Al$_3$Cu$_2$(010) surface in C2/m, 13.1 Å film by r2SCAN (remark: doubtful: it includes the strain energy of another functional's geometry) => surface energy 1.14 J/m²
α-V2O5 in Pmmn by r²SCAN+rVV10 => volume 12.3 Å³ per atom [lab value: volume = 12.80 Å³/atom (292 K, diffraction)]
Cd$_2$SSe in P3m1 by HSE06 => calculated smallest direct gap 1.660 eV
D019 Mg$_3$Sn(0001) surface, 10.3 Å film by LDA => work function 3.81 eV
anatase O$_2$Ti(110) surface, 9.3 Å film by RPBE => ionization potential 6.58 eV [lab value: O2Ti (anatase, I41/amd): ionisation energy = 7.3 eV (valence band maximum relative to vacuum)]
Sb$_2$SeTe$_2$ in R3m, 2D form, 1 layer by PBE+D3(BJ) (remark: doubtful) => electron affinity 4.55 eV
Li2CuW2O8 in P-1 by PBE0 => net magnetic moment 0.08 μB per atom
corundum-type In$_2$O$_3$(0001) surface, 9.7 Å film by HSE06@PBE => calculated smallest direct gap 2.812 eV [lab value: bulk In2O3 (cubic bixbyite, Ia-3): band gap = 2.7 eV (single crystal, photoemission)]
Si$_8$TaW$_3$ in Cmmm, Sn replacing Si (Sn$_{\mathrm{Si}}$) (next to 5 Si, 1 Ta and 4 W), 1 in 24 by LDA (remark: doubtful: it includes the strain energy of another functional's geometry) => substitution energy 2.25 eV
TiWO5 in Pmn21, (100) surface, 7.6 Å film by PBE => mean distance to the nearest neighbour 1.779 Å, distance between the film's outermost nuclei 6.502 Å, shortest distance between two atoms 1.699 Å
alpha-GaN, neutral Cu interstitial (Cu$_{\mathrm{i}}$), 36-atom cell by PBEsol => largest shift of a host atom 0.137 Å
Cd$_2$MgSeTe$_2$ in P3m1 by PBE => lattice constant a 4.541 Å, lattice constant c 11.13 Å
SrCuP in P63/mmc, S substituting for P, 1 in 8 by r2SCAN => lattice constant a 4.085 Å, lattice constant c 8.613 Å, mean distance from the doped site to its 3 nearest neighbours 2.494 Å, change in volume per atom 0.097 %
AgCuBr2 in R3m by PBE => elastic Debye temperature 130.9 K
ThCr2Si2-type As$_2$BaRu$_2$, neutral missing Ba atom (V$_{\mathrm{Ba}}$), 25-atom cell, from the pure elements by LDA (remark: doubtful: it includes the strain energy of another functional's geometry) => formation energy 3.96 eV
AlAsGa$_2$InP$_3$ in Pm by PBEsol => longitudinal speed of sound in a polycrystal 5.599 km/s, transverse speed of sound in a polycrystal 3.163 km/s, elastic Debye temperature 373.4 K
spinel Ni$_2$O$_4$Zn by PBEsol => formation energy -1.06 eV per atom
Ge$_5$Si$_3$Sn$_2$ in C2, neutral missing Sn atom (V$_{\mathrm{Sn}}$), 30-atom cell by PBE => calculated widest gap near the Fermi level 0.265 eV, calculated gap between filled and empty levels 0.000 eV
N$_4$Nb$_3$Ta in P$\bar{6}$m2, neutral missing Nb atom (V$_{\mathrm{Nb}}$) (site 2 of 2), 32-atom cell, from the pure elements by PBEsol => formation energy 2.49 eV
HfZr2N3 in P-3m1, (10-10) surface, 11.1 Å film by PET-MAD-S 1.6 (machine-learned potential) => surface energy 2.56 J/m²
CTaTi in Imma, neutral Ta self-interstitial (Ta$_{\mathrm{i}}$), 24-atom cell, from the pure elements by PBE+rVV10L (remark: doubtful: it includes the strain energy of another functional's geometry) => formation energy 8.94 eV
CNb$_2$O in P$\bar{6}$2m by r2SCAN (remark: doubtful: it includes the strain energy of another functional's geometry) => formation energy -1.32 eV per atom
CN$_2$Nb$_2$W in Amm2 by r2SCAN => density of states within about 0.4 eV of the Fermi level 0.147 states/eV per atom
Fe$_2$Ge$_2$La(100) surface in I4/mmm, 10.2 Å film by optB88-vdW (remark: doubtful) => density of states within about 0.2 eV of the Fermi level 1.451 states/eV per atom
GaIn$_3$Te$_4$(010) surface in P$\bar{1}$, 20.9 Å film by PBEsol => density of states within about 0.2 eV of the Fermi level 0.349 states/eV per atom
MnW$_3$(0001) surface in R$\bar{3}$m, 4.5 Å film by LDA => surface energy 3.58 J/m²
BiFe$_2$LaO$_6$ in R3, Cd replacing Fe (Cd$_{\mathrm{Fe}}$) (site 1 of 2), 1 in 6 by PBE => calculated gap between filled and empty levels 0.000 eV
HfSe$_8$VZr$_2$ in C2/m, 2D form, 2 layers by PBE+D3(BJ) (remark: doubtful) => net magnetic moment 0.10 μB per atom
IrMn$_3$, (0001)-oriented film, about 8 Å thick, with Mg for the outermost Mn by PBE => work function 4.10 eV
HfO$_8$SiTiZr in I$\bar{4}$m2 by HSE03 => calculated band gap 5.09 eV
MoSeTe in P$\bar{3}$m1, 2D form, 1 layer by LDA => cleavage energy 0.23 J/m²
BiSb$_3$Se$_2$Te$_4$ in Cm, neutral Sb-on-Se antisite (Sb$_{\mathrm{Se}}$) (6-fold site), 30-atom cell by r²SCANh (remark: doubtful) => net spin moment of the cell 0.000 μB, largest spin moment on one atom 0.000 μB